{"compound": "rhombohedral Mg2TiSiO6", "space_group": "#146", "system": "at p = 6 GPa", "method": "PBE", "average volume per atom [Å3/atom]": 9.4}
{"compound": "ZrTi4N5", "space_group": "I4/m", "method": "PBEsol", "average volume per atom [Å3/atom]": 9.9}
{"compound": "L12 Ni3Fe", "space_group": "#221", "measured": "volume 11.14 Å³/atom (diffraction)", "method": "r2SCAN", "average volume per atom [Å3/atom]": 10.8}
{"compound": "MnFeCo2", "space_group": "P4/mmm", "method": "PBE", "average volume per atom [Å3/atom]": 11.7}